At the r2SCAN+rVV10 level, monoclinic ZrHfSe₂Te₂ [P2/m] (+1.5% uniaxial strain along [100]) shows a strain-induced change in total energy of 0.583 meV per atom and an axial stress under uniaxial loading (tensile positive) of 0.438 GPa.

At the DFT-PBEsol level, anti-CdCl2-type caesium oxide [R-3m] (+1.5% biaxial strain in the (0001) plane) shows a theoretical lowest direct band-gap energy E_dir of 1.471 eV. In the lab, unstrained Cs2O (R-3m) shows a smallest direct gap of 2.2 eV (powder, 4.2 K, optical absorption).

According to DFT-PBEsol, monoclinic Co₃NiAl₂ [Cm] has a formation energy from the elements of -0.24 eV atom⁻¹.

At the SevenNet-l3i5 (machine-learned potential) level, ZrTa2WC4 [C2/m] (remark: without LO-TO splitting) shows a top zone-centre optical mode of 663 cm^-1.